Calculated properties

With DFT (PBEsol), we obtain for the (100) Ag2GeS3 surface [Cmc2_1, orthorhombic] (slab thickness = 11.7 Å) a calculated band gap of 1.07 eV. Experimentally, bulk Ag2GeS3 (Cmc21) has a band gap of 1.98 eV (optical absorption edge). Calculations on a neutral Ir self-interstitial (Ir_i) in IrRuBr6 [P-31m, trigonal] (supercell size: 24 atoms) with r²SCAN+D3(BJ) (remark: doubtful) yield a N(E) within ~0.4 eV of E_F of 0.389 states/eV per atom. Calculations on the (010) Sn2NiPt surface [Pnnm, orthorhombic] (slab thickness = 3.5 Å) with DFT (PBE) yield a calculated band gap of 0.00 eV. With PBE+D3, we obtain for the (11-20) AlGaNP surface [P3m1, trigonal] (slab thickness = 8.7 Å) an EA of 4.13 eV. Calculations on a two-dimensional crystal of zirconium ditelluride [P-3m1, trigonal] (4-layer stack) with DFT-LDA yield an electron work function of 5.16 eV. Calculations on a neutral H interstitial in HfVN2 [P-6m2] (32-atom cell) with DFT (PBEsol) yield a N(E) within ~0.4 eV of E_F of 0.573 states/eV per atom. Calculations on Bi replacing Sn (Bi_Sn) (site 1 of 2) in ordered Sn0.75Ge0.25Se2 [P-3m1, trigonal] (1 out of 9) with PET-OMat-S+D3(BJ) (machine-learned potential) yield an energy of substitution of 0.81 eV. With RPBE, we obtain for the (110) surface of RbBr [Pm-3m] (16.8 Å film) an EA of 1.20 eV. Calculations on the (11-20) ordered InAs0.5P0.5 surface [P3m1, trigonal] (slab thickness = 4.2 Å) with r2SCAN meta-GGA yield an EA of 3.49 eV. With r2SCAN meta-GGA, we obtain for SnGe2N4 [I-42d, tetragonal] a S-wave velocity of the polycrystalline material of 3.626 km/s and a Debye temperature from elastic constants of 520.0 K. Calculations on the (11-20) ordered Hf0.5Zr0.5 surface [P-6m2, hexagonal] (slab thickness = 6.4 Å) with DFT (PBE) yield a mean nearest-neighbour (NN) spacing of 3.017 Å, a film thickness measured between the outermost atomic centers of 4.520 Å and a smallest interatomic separation of 3.015 Å. Calculations on the (100) AgCa surface [Cmcm, orthorhombic] (slab thickness = 4.1 Å) with DFT (PBE) (remark: doubtful) yield a N(E) within ~0.2 eV of E_F of 0.364 states/eV per atom.